Simulation summary

| formula | space group | system | experiment | method | remark | calculated band gap [eV] |
|---|---|---|---|---|---|---|
| TaCu2Al3 | P4/mmm | - | - | M06-SX | - | 0.00 |
| MgAg4Sn | F-43m | on the lattice of MgCu4Sn | - | HSE06 hybrid DFT | - | 0.00 |
| Hf2Ti2CN2 | Imm2 | - | - | r2SCAN meta-GGA | - | 0.00 |
| Hf4TaW3Si4 | I-42m | under biaxial strain of -2.25% in the (001) plane, other dimensions fixed | - | HISS | - | 0.00 |
| Ti2MoNi | Fm-3m | - | - | HSE06 hybrid DFT | - | 0.00 |
| C54 RuAl2 | - | -1% isotropic strain within the (100) plane | unstrained RuAl2 (Fddd): band gap 0.3 eV (polycrystal, 95% dense, Arrhenius fit of resistivity above 500 K) | HSE06 hybrid DFT | - | 0.67 |
| InGa3P3Sb | P3m1 | +1.6% isotropic strain within the (11-20) plane | - | HSEsol+SOC | doubtful: so small a gap may close between the k-points | 0.10 |
| BaSrCdF6 | Imm2 | - | - | GW (G0W0@r2SCAN) | - | 7.95 |
| W5MoN6 | P3m1 | - | - | HSE06 hybrid DFT | - | 0.00 |
| Ca4SSe2Te | P-4m2 | - | - | DFT (PBEsol) | - | 2.63 |
| Cs2LiScCl6 | P-3m1 | on the lattice of Cs2LiAlCl6 | - | r2SCAN+SOC | - | 4.38 |
| Al4PAs3 | P-4m2 | +3% isotropic strain within the (001) plane | - | MN15-L | - | 1.53 |